{"compound": "gallium antimonide (GaSb)", "space_group": "Pa-3", "method": "PBEsol", "E_f [eV per atom]": -0.05, "measured": "GaSb (zincblende, F-43m): formation enthalpy = -43.9 kJ/mol (300 K)"}
{"compound": "Mn3BN3", "space_group": "P4/mmm", "method": "r²SCAN", "net magnetic moment μ [μ_B/atom]": 1.53}
{"compound": "delta′-dititanium nitride", "space_group": "I41/amd", "method": "PBEsol", "atomic volume [Å^3/atom]": 12.3, "measured": "volume = 12.58 Å³/atom (diffraction)"}
{"compound": "zinc-blende cadmium(II) sulfide", "space_group": "F-43m", "method": "r²SCAN", "energy difference ΔE with respect to the wurtzite phase [meV atom⁻¹]": 2.57}
{"compound": "GaAlAsSb", "space_group": "R3m", "method": "PBE", "E_f [eV per atom]": -0.27}
{"compound": "SnGe3Si2N8", "space_group": "Pm", "method": "HSE06@PBE", "calculated bandgap [eV]": 3.35}
{"compound": "Mg2Zn2S3Te", "space_group": "P3m1", "method": "PET-OMat-S (machine-learned potential)", "lowest optical phonon frequency at Γ (imaginary shown as negative) [1/cm]": 37.79}
{"compound": "mercuric telluride (HgTe)", "space_group": "F-43m", "system": "at 4 GPa", "method": "r²SCAN", "remark": "without LO-TO splitting", "highest Γ-point phonon frequency [1/cm]": 123, "measured": "HgTe (zinc blende, F-43m): highest zone-centre phonon = 116 cm⁻¹ (film, 1.5 K, resonant Raman scattering)"}
{"compound": "KNaH2Te2", "space_group": "Pm", "method": "PBE", "atomic volume [Å^3/atom]": 29.0}
{"compound": "HfTi2SiO8", "space_group": "Pmmm", "system": "at 7.5 GPa", "method": "PBEsol", "atomic volume [Å^3/atom]": 10.0}
{"compound": "monoclinic nickel(II) tungstate", "method": "PBEsol", "net magnetic moment μ [μ_B/atom]": 0.33}
{"compound": "ZrTa4C5", "space_group": "R-3m", "system": "at 10 GPa", "method": "PBE", "volume change [%]": -3.053}